{"formula": "Cu2NbSbO6", "sg": "R-3", "xc": "PBE", "heat of formation [eV/atom]": -1.45}
{"formula": "ordered Sn0.5Ge0.5S", "sg": "P4/mmm", "xc": "PBE", "remark": "doubtful", "c44 [GPa]": 24.91, "Voigt-Reuss-Hill Poisson ratio ν_VRH": 0.237, "longitudinal sound velocity vl (polycrystalline) [km/s]": 4.809, "transverse wave speed cT in a polycrystalline solid [km/s]": 2.823, "elastic Debye temperature θD [K]": 328.0}
{"formula": "MoCoSi", "sg": "F-43m", "case": "-2% biaxial strain in the (001) plane", "xc": "PBEsol", "calculated density [g/cm^3]": 7.492, "⟨dNN⟩ [Å]": 2.362, "shortest Co–neighbor distance in the first coordination shell [Å]": 2.362, "distance from Co to its farthest first-shell neighbor [Å]": 2.362, "out-of-plane strain normal to (001) [%]": 2.065}
{"formula": "IrCoAl2", "sg": "Fm-3m", "xc": "SevenNet-0 (machine-learned potential)", "remark": "without LO-TO splitting", "highest phonon wavenumber at q = 0 (without LO–TO splitting) [cm^-1]": 276}
{"formula": "Cu3Al2", "sg": "C2/m", "case": "+1% biaxial strain in the (001) plane", "xc": "PET-OMat-S (machine-learned potential)", "mean atomic volume [Å³/atom]": 13.1}
{"formula": "PtPdGe2", "sg": "Pmc2_1", "case": "+1% uniaxial strain along [001]", "xc": "PBEsol", "calculated Eg [eV]": 0.00}
{"formula": "ordered Cs0.75Rb0.25F", "sg": "Cmmm", "case": "+1.5% uniaxial strain along [100], other dimensions held", "xc": "AM05", "calculated Eg [eV]": 5.25}
{"formula": "Ni", "sg": "Fm-3m", "lab value": "Debye temperature = 375 K (fcc)", "xc": "r2SCAN", "elastic Debye temperature θD [K]": 502.8}
{"formula": "GeSi2N4", "sg": "Pm", "case": "at 10 GPa", "xc": "PBEsol", "hole conductivity effective mass (directional harmonic mean) [m_e]": 1.148}
{"formula": "NiFe", "sg": "P4/nmm", "case": "-2% biaxial strain in the (110) plane", "lab value": "unstrained Fe0.5Ni0.5 (alloy, Fm-3m): saturation moment per atom = 1.56 μB (single crystal, 300 K, disordered, volume magnetization)", "xc": "WC", "magnetic moment per atom [μB/atom]": 1.54}
{"formula": "1T-hafnium(IV) sulfide", "lab value": "band gap = 1.96 eV (1T octahedral layered)", "xc": "HSE06", "calculated Eg [eV]": 1.78}
{"formula": "HfNb2VC4", "sg": "R3m", "case": "+0.5% biaxial strain in the (0001) plane", "xc": "PBE", "calculated Eg [eV]": 0.00}
{"formula": "ordered SnS0.25Te1.75", "sg": "Pm", "xc": "rev-vdW-DF2", "N(E) within ~0.4 eV of EF [states/eV per atom]": 0.414}
{"formula": "Mo3ReS7Te", "sg": "Cm", "case": "+1.5% biaxial strain in the (100) plane", "xc": "revTPSS", "calculated Eg [eV]": 0.00}
{"formula": "alpha-Si3N4", "sg": "P31c", "case": "+1.5% biaxial strain in the (0001) plane", "lab value": "unstrained Si3N4 (P31c): optical gap = 5.6 eV (powder, diffuse reflectance edge)", "xc": "PBEsol", "calculated Eg^dir [eV]": 4.307}
{"formula": "CdHgS2", "sg": "P3m1", "case": "-1% uniaxial strain along [0001]", "xc": "PET-MAD-S 1.6 (machine-learned potential)", "lowest optical-branch frequency at the BZ center (negative for an imaginary mode) [cm^-1]": 28.80}